Computed values

We ran LDA on the (110) surface of Zn4NiMg5 (P4/mmm) (t_film = 9.0 Å) and found that its calculated E_gap is 0.0 eV. We ran r²SCAN+SOC on a substitutional Sn impurity at the Bi site in BiCoLa3 (I4/mcm) (1/6 substitution) and found that its substitution energy E_sub is 0.2 eV. When ZrSe2 (R-3m) is calculated with r²SCAN+D3(BJ), the cell volume per atom is 26 Å³/atom. We ran rev-vdW-DF2 on WNbS4 (P2/m) and found that its cell volume per atom is 19 Å³/atom. When Sn4CuAuNi2 (P-3m1) is calculated with PBEsol, the formation energy per atom is -0.2 eV atom⁻¹. We ran PBEsol on InPt2U2 (P42/mnm) and found that its lattice parameter a is 7.394 angstrom, its cell length c is 7.495 angstrom, its theoretical density is 15.90 g/cm3, its average nearest-neighbor distance is 2.818 angstrom and its smallest interatomic separation is 2.615 angstrom. Experiment gives InPt2U2 (P42/mnm) a = 7.695, c = 7.368 Å (tetragonal Zr3Al2-type, single crystal, x-ray diffraction). When a substitutional Bi impurity at the Se site in InAgSe2 (R-3m) (1/26 substitution) is calculated with HSE06 (remark: doubtful: the run may have ended in a false, metastable or unconverged electronic or spin state), the density of states N(E) averaged over approximately EF ± 0.4 eV is 0.210 states/eV per atom. When In2FeSe4 (I-4) is calculated with sX-LDA, the maximum atom-resolved spin moment is 3.813 Bohr magnetons. We ran optPBE-vdW on HfPdGe (P31m) and found that its density of states N(E) averaged over approximately EF ± 0.4 eV is 0.394 states/eV per atom. We ran SevenNet-0 (machine-learned potential) on GaTi4C2As (P-6m2) and found that its min. optical phonon freq. at Γ (imag. as negative) is 83.43 cm⁻¹. When CdHgS2 (Pna21) is calculated with r2SCAN, the cell volume per atom is 26 Å³/atom. When Sb substituting for Mg in MgLaNO (Pca21) (1 in 8) is calculated with MACE-MPA-0 (machine-learned potential), the substitution energy E_sub is 3.9 eV.